DFT results

WC predicts that KClF6 in R-3m, #166 (remark: doubtful) has a hole mass (harmonic mean over directions) of 5.142 m_e.

DFT-r2SCAN predicts that lithium orthoniobate (Li3NbO4) in P2/c, #13 (remark: doubtful) has a hole mass (harmonic mean over directions) of 1.875 m_e.

DFT-PBEsol predicts that Ta2AuCuAg4Te8 in I-4m2, #119 has a hole mass (harmonic mean over directions) of 0.392 m_e.

GLLB-SC predicts that CsCu2P in I41/amd (remark: doubtful) has a hole mass (harmonic mean over directions) of 0.933 m_e.

DFT-PBEsol predicts that delafossite ScAgO2 in R-3m, #166 has a hole mass (harmonic mean over directions) of 0.627 m_e, a shear modulus (Hill average) of 39.49 GPa, a Young's modulus (Hill average) of 108.1 GPa, an elastic constant C11 of 210.1 GPa and an elastic constant C12 of 69.35 GPa.

DFT-r2SCAN gives C6H22Br4N2Sn in P-1 (at 2 GPa) (remark: doubtful) a hole mass (harmonic mean over directions) of 2.323 m_e.

DFT (LDA) predicts that MnCdS2 in Cm, #8 (+0.5% (100) biaxial strain) (remark: doubtful) has a hole mass (harmonic mean over directions) of 0.913 m_e.

vdW-DF gives HfSnZn2O6 in R3, #146 (remark: doubtful) a hole mass (harmonic mean over directions) of 5.573 m_e.

DFT-r2SCAN gives SnKAs in P6_3mc, #186 (+2% (10-10) biaxial strain) a hole mass (harmonic mean over directions) of 0.382 m_e, an energy relative to the unstrained cell of 4.284 meV/atom and a mean in-plane stress, positive in tension of 1.077 GPa.

TASK predicts that antimony pentachloride (SbCl5) in P6_3/mmc, #194 (remark: doubtful) has a hole mass (harmonic mean over directions) of 5.316 m_e.

rev-vdW-DF2 gives Sn4SiS4Se6 in P3m1, #156 (remark: doubtful: the gap is so narrow that the bands may be inverted) a hole mass (harmonic mean over directions) of 0.660 m_e.

DFT-PBEsol predicts that BeCaAsH in P3m1, #156 has a hole mass (harmonic mean over directions) of 0.378 m_e, a shear modulus (Hill average) of 55.52 GPa, a Young's modulus (Hill average) of 130.8 GPa, an elastic constant C11 of 172.9 GPa and an elastic constant C12 of 40.42 GPa.

PBEsol+D3 predicts that CO2-III in Cmce (at 4 GPa) has a hole mass (harmonic mean over directions) of 2.086 m_e.

r2SCAN+D3(BJ) gives C16H11IO in P1, #1 a hole mass (harmonic mean over directions) of 2.393 m_e.

DFT (LDA) predicts that MnMg2Se3 in Imm2, #44 (remark: doubtful) has a hole mass (harmonic mean over directions) of 0.425 m_e.

DFT-PBEsol gives wolframite-type MgWO4 in P2/c (+1.5% uniaxial strain along [100]) (remark: doubtful) a hole mass (harmonic mean over directions) of 2.386 m_e.

rev-vdW-DF2 gives 3R-MoS2 in R3m (+2.25% shear strain between [11-20] and [0001]) a hole mass (harmonic mean over directions) of 0.752 m_e, an energy relative to the unstrained cell of 0.508 meV/atom and a shear stress of 0.404 GPa. Experiment gives unstrained MoS2 (2H, P63/mmc) a hole mass of 0.8 m_e (in the basal plane, 20 K, ARPES).

MS-PBEl gives SrHOCl in P63mc (+2.25% biaxial strain in the (11-20) plane) (remark: doubtful) a hole mass (harmonic mean over directions) of 2.263 m_e.

r2SCAN+D3(BJ) gives AgS2TaO7 in Cmcm, #63 (+1.6% (100) biaxial strain, out-of-plane dimension fixed) a hole mass (harmonic mean over directions) of 3.943 m_e.

DFT-PBEsol predicts that CuPt-ordered Ga2PAs in R3m (at 2 GPa) has a hole mass (harmonic mean over directions) of 0.153 m_e.

DFT-r2SCAN gives Fr3CuAg2As2 in C2/m a hole mass (harmonic mean over directions) of 0.932 m_e.

AK13 predicts that Ca2GeAs2 in Cmc2_1, #36 has a hole mass (harmonic mean over directions) of 0.377 m_e.

MS2 gives krypton (Kr) in P6_3/mmc, #194 (pressurized to 1.5 GPa) a hole mass (harmonic mean over directions) of 1.843 m_e.

DFT (LDA) predicts that MoMgN2 in P6_3/mmc, #194 (+0.5% strain applied along the [11-20] axis) has a hole mass (harmonic mean over directions) of 0.393 m_e, an energy relative to the unstrained cell of 0.347 meV/atom and a uniaxial stress, positive in tension of 2.639 GPa.